rhombohedral Cd4BeS5 [R3m, rhombohedral]
functional: r²SCAN
atomic volume: 23.2 Å^3/atom

trigonal Zn3Hg3Se5Te [P3m1, trigonal]
functional: DFT-LDA
atomic volume: 26.4 Å^3/atom

tetragonal FeCu [P4/mmm, tetragonal]
functional: GGA-PBEsol
atomic volume: 11.3 Å^3/atom

rhombohedral neptunyl fluoride [R-3m, rhombohedral], +3% uniaxial strain along [11-20]
functional: rVV10
atomic volume: 15.6 Å^3/atom

ScOCl [Pmmn]
functional: rev-vdW-DF2
atomic volume: 18.6 Å^3/atom

Pt2Al [Pmma], -1.5% biaxial strain in the (001) plane
functional: r²SCAN
atomic volume: 14.4 Å^3/atom

monoclinic RaSrSTe [P2/m, monoclinic], Pm order with 67% unlike pairs
functional: PET-MAD-S 1.6 (machine-learned potential)
atomic volume: 36.9 Å^3/atom

La2SbSe [R-3m]
functional: GGA-PBEsol
atomic volume: 30.4 Å^3/atom

cubic perovskite BaNbO3, at 12 GPa
functional: PET-MAD-S 1.6 (machine-learned potential)
atomic volume: 13.0 Å^3/atom
experiment: BaNbO3 (Pm-3m) at ambient pressure: volume 13.18 Å³/atom (diffraction)

tetragonal NiCo2Ge2 [P4/mbm, tetragonal]
functional: GGA-PBEsol
atomic volume: 11.9 Å^3/atom

tetragonal FePt8 [I4/mmm, tetragonal]
functional: SOGGA
atomic volume: 14.5 Å^3/atom

tetragonal MgNi2B2 [I4/mmm, tetragonal]
functional: HSE
atomic volume: 9.8 Å^3/atom

InGaAs2 [R-3m], +1.5% biaxial strain in the (11-20) plane
functional: CHGNet 0.3.0 (machine-learned potential)
atomic volume: 22.4 Å^3/atom

Fe5CoPd2Ni2 [P4/mmm], +1% biaxial strain in the (001) plane
functional: PET-OMat-S (machine-learned potential)
atomic volume: 12.4 Å^3/atom

Ba2SrCu3As3 [R32], +1% uniaxial strain along [11-20]
functional: PET-OMat-S (machine-learned potential)
atomic volume: 24.9 Å^3/atom

orthorhombic CuPd4In [Cmmm, orthorhombic]
functional: GGA-PBEsol
atomic volume: 14.8 Å^3/atom

trigonal K2Ta2Se3S [P3m1, trigonal]
functional: r²SCAN
atomic volume: 21.9 Å^3/atom

trigonal InAl3B2N6 [P3m1, trigonal], at 10 GPa
functional: r²SCAN
atomic volume: 9.3 Å^3/atom

hexagonal CaPdP [P6_3/mmc, hexagonal], +2% biaxial strain in the (10-10) plane
functional: PET-OMat-S (machine-learned potential)
atomic volume: 20.8 Å^3/atom

tetragonal NbCo3Ge2 [P4/mmm, tetragonal]
functional: SevenNet-0 (machine-learned potential)
atomic volume: 12.8 Å^3/atom

rhombohedral Mg7CuO8 [R-3m, rhombohedral], at 15 GPa
functional: r²SCAN
atomic volume: 8.6 Å^3/atom

tetragonal Na4SrTe2F2 [P4/mmm, tetragonal], at 4 GPa
functional: rev-vdW-DF2
atomic volume: 23.9 Å^3/atom

W2Co3PtNi2 [Pmm2]
functional: r2SCAN+rVV10
atomic volume: 12.0 Å^3/atom

monoclinic PdNi3 [C2/m, monoclinic], spins ferromagnetic
functional: GGA-PBEsol
atomic volume: 11.6 Å^3/atom